Simulation summary

Ti₂PbBaO₆ (Amm2), using the BaPbSn₂O₆ cell parameters
functional: DFT (PBEsol)
remark: without LO-TO splitting
top zone-centre optical mode: 582 cm^-1

GaInPSb (Pmm2)
functional: PET-OMAD-S (machine-learned potential)
remark: without LO-TO splitting
top zone-centre optical mode: 297 cm^-1

SbAlPAs (Pmm2)
functional: DFT (PBEsol)
remark: without LO-TO splitting
top zone-centre optical mode: 317 cm^-1

Co₂W₂Ta (I4/mmm)
functional: MACE-MPA-0 (machine-learned potential)
remark: without LO-TO splitting
top zone-centre optical mode: 173 cm^-1

InScSTe2, sheet, -2% biaxial strain in its plane
functional: DFT (LDA)
remark: without LO-TO splitting
top zone-centre optical mode: 299 cm^-1

ordered W₀.₅Mo₀.₅SSe, 2D sheet
functional: DFT (r2SCAN)
remark: without LO-TO splitting
top zone-centre optical mode: 407 cm^-1

Ge₃Bi₂Se₃Te₃ (C2/m)
functional: SevenNet-0 (machine-learned potential)
remark: without LO-TO splitting
top zone-centre optical mode: 183 cm^-1

BiSbTe3 (R3m)
functional: vdW-DF-C09
remark: without LO-TO splitting
top zone-centre optical mode: 155 cm^-1
expt.: BiSbTe3 (alloy, R-3m): highest zone-centre phonon = 155.5 cm⁻¹ (Raman)

TaLiO₃ (R3̄c), -2.25% uniaxial deformation along [11̄00], cell otherwise fixed
functional: SevenNet-l3i5 (machine-learned potential)
remark: without LO-TO splitting
top zone-centre optical mode: 899 cm^-1

ordered Mg₀.₅Zn₀.₅O (P3̄m1), uniaxially strained by -2.4% along [112̄0]
functional: PET-MAD-S 1.6 (machine-learned potential)
remark: without LO-TO splitting
top zone-centre optical mode: 680 cm^-1

C (R3̄m), (0001) biaxial strain, ε = -3%
functional: DFT (LDA)
remark: without LO-TO splitting
top zone-centre optical mode: 1795 cm^-1
expt.: unstrained C (diamond, Fd-3m): highest zone-centre phonon = 1331 cm⁻¹ (Raman)

cubic LaAlO3 (Pm-3m), +3% biaxial strain in the (111) plane
functional: PET-MAD-S 1.6 (machine-learned potential)
remark: without LO-TO splitting
top zone-centre optical mode: 603 cm^-1

rutile TiO₂, +2% uniaxial deformation along [001], cell otherwise fixed
functional: DFT (PBEsol)
remark: without LO-TO splitting
top zone-centre optical mode: 774 cm^-1
expt.: unstrained TiO2 (rutile, P42/mnm): highest zone-centre phonon = 826 cm⁻¹ (B2g, highest Raman-active mode)

TaScSr₂O₆ (P4/mmm)
functional: SevenNet-l3i5+D3(BJ) (machine-learned potential)
remark: without LO-TO splitting
top zone-centre optical mode: 791 cm^-1

BiSrO₂I (Cmcm), -1.5% uniaxial deformation along [100], cell otherwise fixed
functional: PET-OMAD-S (machine-learned potential)
remark: without LO-TO splitting
top zone-centre optical mode: 511 cm^-1

fluorite MgF₂ (Fm3̄m), uniaxially strained by -3% along [110]
functional: rSCAN
remark: without LO-TO splitting
top zone-centre optical mode: 420 cm^-1
expt.: unstrained MgF2 (P42/mnm): highest zone-centre phonon = 515 cm⁻¹ (polarized Raman scattering at room temperature)

PbRbI₃ (Pm3̄m), at 2 GPa
functional: PET-OMat-S (machine-learned potential)
remark: without LO-TO splitting
top zone-centre optical mode: 106 cm^-1

zinc-blende InAs (F-43m), -3% biaxial strain in the (001) plane, other dimensions held
functional: DFT (PBEsol)
remark: doubtful: the smearing may have much effect on the result; without LO-TO splitting
top zone-centre optical mode: 227 cm^-1
expt.: unstrained InAs (F-43m): highest zone-centre phonon = 214.8 cm⁻¹

hcp Mg (P6₃/mmc), (112̄0) biaxial strain, ε = -1.6%
functional: DFT (PBEsol)
remark: without LO-TO splitting
top zone-centre optical mode: 269 cm^-1
expt.: unstrained Mg (hcp, P63/mmc): highest zone-centre phonon = 7.23 THz (290 K, Γ3+ mode, from force-constant fit to measured phonon data)

SnSi₂O₆ (C222)
functional: DFT (PBE)
remark: without LO-TO splitting
top zone-centre optical mode: 1145 cm^-1

ZrHf₄CN₄ (R3m)
functional: PET-OMat-S (machine-learned potential)
remark: without LO-TO splitting
top zone-centre optical mode: 598 cm^-1

NbMnO₄ (Cmmm)
functional: MACE-MPA-0 (machine-learned potential)
remark: not the ground state; without LO-TO splitting
top zone-centre optical mode: 721 cm^-1

Al₆Cu₆Sc (Immm)
functional: PET-OMAD-S (machine-learned potential)
remark: without LO-TO splitting
top zone-centre optical mode: 357 cm^-1

CoNi4Si10 (Immm)
functional: GFN1-xTB (tight binding)
remark: without LO-TO splitting
top zone-centre optical mode: 343 cm^-1